First-principles data

## Hf2CaSrO6 (space group Imm2, orthorhombic)
DFT-r2SCAN results
remark: doubtful
E_form: -3.7 eV atom⁻¹

## CuAu-ordered GaInP2
DFT-PBE results
remark: doubtful
mean electronic dielectric constant ε_∞: 11.52

## HfZrTi2O8 (space group Pmmm), +2% biaxial strain in the (001) plane
DFT-PBE results
lattice constant a: 3.186 Å
unit cell dimension b: 6.868 Å
c-axis lattice parameter: 6.718 Å
calculated density: 5.573 g/cc
average nearest-neighbour interatomic distance: 2.043 Å
minimum distance from O to its nearest neighbors: 2.032 Å

## wurtzite zinc monoxide (space group P63mc, hexagonal)
PET-OMat-S+D3(BJ) (machine-learned potential) results
wavenumber of the lowest-lying optical phonon at the Brillouin zone centre (negative if imaginary): 96.15 cm-1

## cubic cadmium(II) selenide (space group F-43m, cubic)
PBE+D3 results
average volume per atom: 28 Å3/atom
experiment: CdSe (P63mc): volume = 28.05 Å³/atom (diffraction)

## CrCl2 (space group Pnn2)
DFT-PBE results
remark: doubtful
reciprocal of the direction-averaged inverse hole effective mass: 6.830 mₑ

## VWS2Se2 (space group P3m1, trigonal), +2% isotropic strain within the (0001) plane
PBE+D3(BJ) results
total magnetic moment per atom: 0.1 μ_B/atom

## CdTeMoO6 (space group P-421m, tetragonal), +2% isotropic strain within the (001) plane
PET-MAD-S 1.6+D3(BJ) (machine-learned potential) results
remark: without LO-TO splitting
top zone-centre optical mode: 940 cm-1